Simulation summary

Sc3Pt2Ga (Immm, No. 71) ((010) in-plane biaxial strain of +0.5%) was studied in DFT-PBEsol, where its average volume per atom equals 18 Å3/atom.
Within DFT (r2SCAN), PbCdS2 (R-3m, No. 166) (at a pressure of 1.5 GPa) is found to have an average volume per atom of 23 Å3/atom.
Within SCAN+rVV10, C3H9ClSn (P2_1/m, No. 11) is found to have an average volume per atom of 11 Å3/atom.
YFe3B4O12 (R32, No. 155) (at a pressure of 16 GPa) was studied in DFT (r2SCAN), where its average volume per atom equals 9 Å3/atom.
In3GaTeSe2S (Pm, No. 6) was studied in rev-vdW-DF2, where its average volume per atom equals 29 Å3/atom.
Within DFT-PBEsol, PbHgSe2 (I-42d, No. 122) is found to have an average volume per atom of 34 Å3/atom.
Within DFT-PBEsol, RhPd3 (C2/m, No. 12) is found to have an average volume per atom of 14 Å3/atom.
NbW4Mo2 (Cm, No. 8) ((001) in-plane biaxial strain of +1.5%) was studied in SevenNet-0 (machine-learned potential), where its average volume per atom equals 17 Å3/atom.
Within MACE-MPA-0 (machine-learned potential), BaCaTi2O6 (Amm2) (-1.5% biaxial strain in the (010) plane) is found to have an average volume per atom of 12 Å3/atom.
Within PET-OMat-S+D3(BJ) (machine-learned potential), C6Cl2N2S4 (P2_1/c, No. 14) ((001) in-plane biaxial strain of +2.4%) (remark: doubtful: it relaxed to a cell whose proportions differ from the given one's by over 8%) is found to have an average volume per atom of 17 Å3/atom. In experiments on unstrained C6Cl2N2S4 (P21/c), the volume is 16.90 Å³/atom (293 K, diffraction).
Within PET-OMat-S (machine-learned potential), Mn2Pb3Se3Te2 (R-3m, No. 166) is found to have an average volume per atom of 28 Å3/atom.
VWB2 (Amm2) was studied in DFT-PBEsol, where its average volume per atom equals 10 Å3/atom.